DFT results

compound; symmetry; case; theory; remark; result; observed
Ag₂Ca; Imma; cell setting with a < b < c; r2SCAN; -; "lattice constant a 4.684 Å; lattice constant b 7.270 Å; lattice constant c 8.118 Å"; a = 4.68, b = 7.26, c = 8.14 Å (diffraction, on the paper's own axes)
wurtzite AlN alloyed with Mg at 4.17% of the metal sites and O at 4.17% of the non-metal sites; -; 0 GPa, Al₄₆Mg₂N₄₆O₂ quasirandom supercell, single configuration; LDA; not checked against measurements; "lattice constant a 3.097 Å; lattice constant c 4.948 Å"; -